Formula  Symmetry  System  Theory  Remark  Result  experiment
AlBiO3  I4/mcm, #140  -  r2SCAN  doubtful  harmonic mean of the directional hole effective masses 1.599 m0  -
Bi5Hf3La  P-62m, #189  -  RPBE  -  density of electronic states g(E) within roughly 0.2 eV on either side of the Fermi level 0.549 states/eV per atom  -
rock-salt cesium bromide  Fm-3m, #225  P = 2 GPa  PBEsol  without LO-TO splitting  highest-frequency Γ mode without LO–TO splitting 95 1/cm  CsBr (Pm-3m) at ambient pressure: highest zone-centre phonon = 76.39 cm⁻¹ (measured phonon dispersion)
Hf3TiC3N  R3m, #160  -  SevenNet-0 (machine-learned potential)  -  bulk modulus 255 GPa  -
wurtzite indium phosphide  P6_3mc, #186  +2% biaxial strain in (0001), no Poisson relaxation  PBE+D3(BJ)  -  lowest ω_opt(Γ) (< 0 if imaginary) 51.78 1/cm  -
ordered Cd0.625Zn0.375Te  Cm, #8  -  Stillinger-Weber (force field)  -  G_VRH 20.37 GPa; Young's modulus E in the Hill approximation 53.35 GPa; Poisson's ratio (Hill) 0.309; polycrystalline longitudinal sound velocity 3.562 km s⁻¹; vt (polycrystal) 1.872 km s⁻¹; Debye temperature (elastic) 196.8 K  -
Zr2SrPbO6  P4/mmm, #123  -  MACE-MPA-0 (machine-learned potential)  -  formation energy -2.95 eV per atom  -
ordered TiCoGe0.5Si0.5  Pmn2_1, #31  -  revTPSS  -  density of electronic states g(E) within roughly 0.4 eV on either side of the Fermi level 0.779 states/eV per atom  -
Zr2MgN3Br  P4/mmm, #123  using the MgZr2N3I cell parameters  r2SCAN  -  second-order elastic constant C33 57.97 GPa; second-order elastic constant C44 25.14 GPa; Poisson's ratio (Hill) 0.219; polycrystalline longitudinal sound velocity 5.416 km s⁻¹; vt (polycrystal) 3.250 km s⁻¹; Debye temperature (elastic) 429.2 K  -
PtNi3GeSi3  Pm  -  MACE-MPA-0 (machine-learned potential)  -  G_VRH 65.68 GPa; Young's modulus E in the Hill approximation 172.9 GPa  -
PtGeSi  I-4m2  -  rSCAN  -  calculated band gap 0.00 eV  -
MnCdTe2  P-3m1, #164  -  PBE  -  density of electronic states g(E) within roughly 0.2 eV on either side of the Fermi level 0.406 states/eV per atom; average band velocity magnitude at EF 3.793 10⁵ m/s; spin polarisation near the Fermi level -5.45 %; largest local magnetic moment (spin contribution) 4.121 Bohr magnetons  -
Sc2InGaS6  P-6m2  -  r2SCAN  -  lattice constant a 4.070 Å; lattice parameter c 15.37 Å; volumetric mass density 3.517 g/cm³; average nearest-neighbour interatomic distance 2.500 Å  -
Ca2V2Ta2O9  P-3c1  -  r2SCAN  -  net spin moment 0.00 μB per atom  -
GeSiCSn  Cm, #8  under uniaxial strain of +1.5% in the [001] direction  PBE  -  lattice constant a 13.54 Å; b lattice parameter 3.146 Å; lattice parameter c 7.346 Å; volumetric mass density 5.056 g/cm³; average nearest-neighbour interatomic distance 2.108 Å; smallest first-neighbour distance of silicon 1.811 Å  -
InBN2  Aem2, #39  -  PBE0@PBE  -  calculated minimum direct energy gap 3.809 eV  -
SnAgNa  P6_3/mmc, #194  -  TPSS  -  density of electronic states g(E) within roughly 0.2 eV on either side of the Fermi level 0.385 states/eV per atom  -
ordered Zr0.5Ti0.5O2  I-4m2, #119  (001) biaxial strain, ε = +0.8%  HSE06  -  calculated band gap 3.54 eV  unstrained Zr0.5Ti0.5O2 (alloy, Pbcn): band gap = 3.65 eV (diffuse reflectance at room temperature)
Pt2SnSe6  P-3m1, #164  +3% biaxial strain in (0001), no Poisson relaxation  r2SCAN+D3(BJ)  -  density of electronic states g(E) within roughly 0.2 eV on either side of the Fermi level 0.105 states/eV per atom; strain-induced change in total energy 23.80 meV per atom; mean in-plane normal stress in the tension-positive convention 5.291 GPa  -
CuAu2Co  C2/m, #12  P = 3 GPa  PBE  -  density of electronic states g(E) within roughly 0.2 eV on either side of the Fermi level 0.928 states/eV per atom; spin polarisation near the Fermi level -70.22 %; largest local magnetic moment (spin contribution) 1.692 Bohr magnetons  -
ordered Cd0.5Zn0.5SnO2  Pmm2, #25  -  r2SCAN+D3(BJ)  -  formation energy -1.20 eV per atom  -
CSi3  R3m  -  LDA  -  density of states at the Fermi level 0.206 states/eV per atom; average band velocity magnitude at EF 8.049 10⁵ m/s  -
lithium nickel vanadate (LiNiVO4)  Cmcm, #63  -  PET-OMat-S (machine-learned potential)  -  mean atomic volume 10.9 A^3/atom  -
Pd2Se3S  P21  +1% uniaxial strain along [010], other dimensions held  rev-vdW-DF2  doubtful  density of electronic states g(E) within roughly 0.4 eV on either side of the Fermi level 0.231 states/eV per atom  -
Li2F  P-3m1  on the lattice of Ag2F  PBE  -  density of electronic states g(E) within roughly 0.2 eV on either side of the Fermi level 0.145 states/eV per atom  -
AlInC  F-43m, #216  -  PBEsol  doubtful  average band velocity magnitude at EF 10.81 10⁵ m/s  -
Co3Ti3Ge2Si  P-6, #174  under uniaxial strain of +3.6% in the [1-100] direction  LAK  -  density of electronic states g(E) within roughly 0.2 eV on either side of the Fermi level 0.735 states/eV per atom  -
hexagonal diamond tin  -  (11-20) biaxial strain, ε = -2%  GFN1-xTB (tight binding)  -  mean atomic volume 33.8 A^3/atom  unstrained Sn (I41/amd): volume = 27.06 Å³/atom (298 K, diffraction)
Sn2AuSb2  C222, #21  -  LDA  doubtful: it includes the strain energy of another functional's geometry  formation energy 0.01 eV per atom  -
zirconium germanate (ZrGeO4)  R-3m, #166  applied [1-100]–[0001] shear of +2.4%  HSE06@PBE  -  calculated minimum direct energy gap 6.263 eV  -
GaInSc2SiO8  Cm, #8  -  MACE-MPA-0 (machine-learned potential)  -  formation energy -2.63 eV per atom  -
Li2TaNbO6  R3  -  HSE06@PBE  -  calculated band gap 6.02 eV  -